Calculated properties

formula, space group, theory, calculated minimum direct band gap [eV], observed
Ge2O5Zn3, Cm, evGW@r2SCAN, 4.101, -
AgGaTe2, I-42d, DD-r2SCANH, 1.262, band gap = 1.36 eV